Compound & Symmetry & Case & Theory & Remark & Result & measured \\
\hline
SrAsP & Pna2$_{1}$ & - & r²SCAN & - & theoretical energy gap 1.34 eV & - \\
RhNi$_{3}$Cu$_{4}$ & I4/mmm & - & MACE-MPA-0 (machine-learned potential) & - & single-crystal elastic constant C44 100.9 GPa; Poisson's ratio from the Hill-averaged bulk and shear moduli 0.326; polycrystalline P-wave velocity 5.101 km/s; speed of sound (shear waves, polycrystal) 2.594 km/s; θ$_{D}$^el 378.5 K & - \\
La$_{6}$CoSn$_{2}$ & P-62m & under biaxial strain of +1.5% in the (0001) plane, other dimensions fixed & v2-sregTM & - & electronic density of states near the Fermi level (within about 0.2 eV) 1.403 states/eV per atom & - \\
Co$_{3}$Pd$_{2}$Ge$_{3}$ & P3m1 & - & PBEsol & - & electronic density of states near the Fermi level (within about 0.2 eV) 0.776 states/eV per atom; spin polarisation of the electronic states near the Fermi level -11.62 %; maximum local spin moment 1.211 μ_B & - \\
Sr$_{3}$Pt & P6$_{3}$22 & - & PBEsol & - & V/N 40.4 Å3/atom & - \\
N & P2$_{1}$ & P = 4 GPa & optB88-vdW & - & bulk modulus B$_{0}$ 28 GPa & N (solid) at ambient pressure: bulk modulus 1.2 GPa \\
NbSn & R-3m & - & LDA & doubtful: it includes the strain energy of another functional's geometry & ΔE (vs. I4/mmm phase) 121.9 meV/atom & - \\
SrLaCu$_{2}$In$_{12}$ & I4/mmm & - & AM05 & - & electronic density of states near the Fermi level (within about 0.4 eV) 0.348 states/eV per atom & - \\
Co$_{4}$NiCu & P-6 & - & HSE06 & - & magnetization M 1.42 μB/atom & - \\
AuNi$_{4}$In & P-6m2 & - & SevenNet-l3i5 (machine-learned potential) & - & E$_{f}$ 0.06 eV/atom & - \\
Mg$_{4}$Cd$_{4}$Te$_{3}$SSe$_{4}$ & P1 & in the unit cell of Mg$_{4}$Pb$_{4}$Te$_{3}$SSe$_{4}$ & r²SCAN & - & average electron effective mass 0.14 m_0 & - \\
wurtzite-stannite Cu2CdGeS4 & Pmn21 & +1.6% uniaxial strain along [001], other dimensions held & sX-LDA & - & theoretical lowest direct band-gap energy E$_{dir}$ 1.753 eV & unstrained Cu2CdGeS4 (orthorhombic wurtzite-like, Pmn21): band gap 2.05 eV (quoted from earlier experiment) \\